Simulation summary

Formula  Symmetry  Case  Functional  Remark  Volume per atom [Å^3/atom]  lab value
Y6NiGe2  P-62m  -1% biaxial strain in the (10-10) plane  r²SCAN  -  24.9  -
GaIn4AsSb4  R3m  +1% uniaxial strain along [0001]  GGA-PBEsol  -  32.4  -
Cd4Zn2S3Te3  Cm, no. 8  -  r²SCAN  -  27.8  -
MgZrIrIn  F-43m, no. 216  -  HSEsol  -  17.4  -
ordered SnZnSe0.5Te1.5  P3m1, no. 156  -  GGA-PBEsol  -  33.3  -
ordered In1.5Ga0.5S2Te  Cm, no. 8  at 3 GPa  GGA-PBEsol  -  25.6  -
Ag3Cu2NiIn2  R3m, no. 160  at 15 GPa  PET-OMAD-S (machine-learned potential)  -  14.1  -
MgAg2TiSe4  I-4, no. 82  -  r²SCAN+D3(BJ)  -  25.6  -
ZnInSbTe  R3m  -  GGA-PBEsol  -  31.5  -
ordered Mg0.5Zn0.5PbS2  I-4, no. 82  -  GGA-PBEsol  -  26.6  -
C9H11ClN2O  P-1, no. 2  -  rVV10  -  9.8  volume = 10.41 Å³/atom (293 K, diffraction)
Rb2MgIBr3  Immm, no. 71  at 4.5 GPa  GGA-PBEsol  -  30.9  -
niobium diphosphide  C2/m, no. 12  -3% biaxial strain in the (010) plane  r²SCAN  -  15.5  -
Ni2In-type MnNiSi  -  -  HISS  doubtful  12.5  -
MAX-phase Zr2InN  -  +0.5% uniaxial strain along [0001]  HISS  -  17.2  -
Cr3Si  Pm-3n  -  r²SCAN  -  11.2  volume = 11.81 Å³/atom (diffraction)